DFT results

rock-salt BaS (space group Fm-3m), at 1 GPa by MACE-MPA-0 (machine-learned potential) -> atomic volume 33 Å3/atom; vs experiment: BaS (Fm-3m) at ambient pressure: volume = 32.58 Å³/atom (diffraction)
CuAu-ordered Ga2PAs by DFT (PBEsol) -> G_VRH 47.99 GPa, polycrystalline Young's modulus (Hill) 119.2 GPa, elastic constant C11 150.1 GPa, elastic constant C12 26.59 GPa, elastic constant C13 54.31 GPa
Ge2InSbTe5 (space group P-3m1), P-3m1 order with 0% unlike pairs by rev-vdW-DF2 -> density of electronic states g(E) within roughly 0.4 eV on either side of the Fermi level 0.232 states/eV per atom, energy relative to the P3m1 ordering -9.756 meV per atom
rock-salt ZrN (space group Fm-3m) by optB88-vdW (remark: without LO-TO splitting) -> maximum zone-center phonon frequency (no LO-TO splitting) 473 cm⁻¹
Pb3Si5C4Ge4 (space group P3m1, No. 156), pressure: 5 GPa by optB88-vdW -> density of electronic states g(E) within roughly 0.4 eV on either side of the Fermi level 0.166 states/eV per atom
CuAu-ordered InGaSb2 by DFT (PBEsol) -> atomic volume 32 Å3/atom
In3Cu3Sb2 (space group Pmm2, No. 25) by revPBE -> density of electronic states g(E) within roughly 0.2 eV on either side of the Fermi level 0.432 states/eV per atom
wurtzite BeTe (space group P63mc, No. 186) by DFT (PBE) (remark: doubtful: the cell isn't fully relaxed) -> G_VRH 36.26 GPa, polycrystalline Young's modulus (Hill) 98.84 GPa, elastic constant C11 167.9 GPa, elastic constant C12 101.3 GPa, elastic constant C13 81.62 GPa